monoclinic Al2InN3 [Cm]; r²SCAN+rVV10; bulk modulus: 184 GPa
magnesium metasilicate post-perovskite [Cmcm]; r2SCAN; bulk modulus: 225 GPa [experiment: bulk modulus 248 GPa (post-perovskite, zero-pressure value from equation-of-state fit to high-pressure data, laser-heated diamond anvil cell)]
rhombohedral indium(I) sulfide [R-3m]; r²SCAN+rVV10; bulk modulus: 42 GPa
GeSb4Se4 [P-3m1]; r²SCAN+rVV10; bulk modulus: 35 GPa
orthorhombic Ti7Al16PtO40 [Fmm2]; r2SCAN; bulk modulus: 202 GPa
tetragonal Co2BaP2 [I4/mmm]; r2SCAN; bulk modulus: 89 GPa
tetragonal Ir17FeMg36 [P4/mmm]; r2SCAN; bulk modulus: 79 GPa
monoclinic Dy5Se7 [C2/m]; r²SCAN+rVV10; bulk modulus: 74 GPa
Ru2Ir [Cmcm]; r²SCAN+rVV10; bulk modulus: 366 GPa [experiment: Ru2Ir (alloy, P63/mmc): bulk modulus 316 GPa (X-ray diffraction in a diamond anvil cell)]
orthorhombic IrMn5 [Cmmm]; r2SCAN; bulk modulus: 108 GPa
As2Te3 [P21/c]; r²SCAN+rVV10; bulk modulus: 20 GPa [experiment: As2Te3 (C2/m): bulk modulus 24 GPa (powder, high-pressure X-ray diffraction)]
BaRuGa3 [Pm-3m]; PBEsol; bulk modulus: 84 GPa
orthorhombic BeGdCsTe3 [Cmcm]; r2SCAN; bulk modulus: 21 GPa
orthorhombic VCaSi4O11 [Pna2_1]; r²SCAN+U; bulk modulus: 43 GPa
monoclinic Zr6CN5 [C2/m]; r2SCAN; bulk modulus: 255 GPa
ThAl4Si2 [Cmmm]; r²SCAN+rVV10; bulk modulus: 102 GPa